DFT results

With r2SCAN meta-GGA, we obtain for orthorhombic AlNbO4 (space group #36) a volume of 11.8 Å³ per atom. Calculations on HgAlCrF5 (space group Imma) with r2SCAN+U yield a net magnetic moment of 0.00 μB per atom. Calculations on trigonal Rb2HfF6 (space group #164) with PBE0 yield a volume of 18.1 Å³ per atom. Measurements on it find a volume of 17.43 Å³/atom (diffraction). Calculations on trigonal Eu2PBr2 (space group #164) with r2SCAN meta-GGA yield a volume of 31.7 Å³ per atom.